Calculations on C6H4Cu2N4S2 (P21/c) with r2SCAN and r2SCAN+rVV10 yield a static εr of 5.

Calculations on GeVO(PO4) (P-1) with r2SCAN+U and HSE06 yield a static εr of 12.

With r2SCAN meta-GGA, we obtain for SrTiTeO6 (P-31c) a static εr of 13.

Calculations on Zr(C2O4)(OH)2 (C2/c) with r2SCAN meta-GGA yield a static εr of 8.

With r2SCAN and r2SCAN+rVV10, we obtain for Ba2MgSe3 (Pnma) a static εr of 11.

With r2SCAN meta-GGA, we obtain for PZT 50/50 (Cm) a static εr of 89. Experimentally, PbZr0.5Ti0.5O3 (alloy) has a static permittivity of 1800.

Calculations on K3NaW2O8 (C2/c) with r2SCAN meta-GGA yield a static εr of 7.

Calculations on rock-salt cesium fluoride (Fm-3m) with r2SCAN meta-GGA yield a static εr of 8. Experiment gives CsF (Fm-3m) a static permittivity of 8.22 (NaCl structure, 350 K).

With r2SCAN meta-GGA, we obtain for CaTi2SnO6 (Amm2) a static εr of 19.

Calculations on GaAlS3 (Cmc21) with r2SCAN and r2SCAN+rVV10 yield a static εr of 10.

Calculations on ZnV2O2F8 (P-1) with r2SCAN and r2SCAN+rVV10 yield a static εr of 6.

With r2SCAN+U and HSE06, we obtain for Mg2FeRuO6 (R3) a static εr of 20.

Calculations on alpha-potassium bifluoride (I4/mcm) with r2SCAN meta-GGA yield a static εr of 6.

Calculations on SrMg3TiN4 (Cm) with r2SCAN meta-GGA yield a static εr of 16.

With r2SCAN and r2SCAN+rVV10, we obtain for LiOH·H2O (C2/m) a static εr of 5.

Calculations on HgZnSe2 (Pmn21) with r2SCAN and r2SCAN+rVV10 yield a static εr of 16.

Calculations on ScIn(AsO4)2 (I-4m2) with r2SCAN meta-GGA yield a static εr of 11.

With r2SCAN and PBEsol+U, we obtain for MgScVS4 (Imma) a static εr of 14.

Calculations on LaVN3 (P1) with r2SCAN meta-GGA yield a static εr of 27.

With r2SCAN meta-GGA, we obtain for CdP2 (I4122) a static εr of 14.

Calculations on SrLaFeSnO6 (Pc) with r2SCAN+U and HSE06 yield a static εr of 23.

Calculations on SrCa2Se3 (Immm) with r2SCAN and r2SCAN+rVV10 yield a static εr of 11.

With r2SCAN meta-GGA, we obtain for SnS2 (Fd-3m) a static εr of 13. Experiment gives SnS2 (P-3m1) a static permittivity of 6.2 (along c, infrared reflectivity).

With r2SCAN and r2SCAN+rVV10, we obtain for BaCu2SnSeS3 (P1) a static εr of 11.

With r2SCAN meta-GGA, we obtain for Cs2NaC6N9 (P63/m) a static εr of 5.

With r2SCAN meta-GGA, we obtain for Sc2Ti2O7 (C2/m) a static εr of 15.

Calculations on Na2GeS3 (P21/c) with r2SCAN meta-GGA yield a static εr of 8.

Calculations on orthorhombic cesium lead bromide with r2SCAN and r2SCAN+rVV10 yield a static εr of 12. In experiments on CsPbBr3 (Pnma), the static permittivity is 20.5 (MHz dielectric measurement).

With r2SCAN+U and HSE06, we obtain for iron(II) oxide (C2/c) a static εr of 15. When FeO (Fm-3m) is measured, the static permittivity is 14.2 (298 K, at 2 MHz).

With r2SCAN+rVV10 and PBEsol+U, we obtain for Mn2Zr3Se8 (C2/m) a static εr of 36.

With r2SCAN meta-GGA, we obtain for TaRuAs (F-43m) a static εr of 29.

With r2SCAN and r2SCAN+rVV10, we obtain for LiBaAs (P-6m2) a static εr of 20.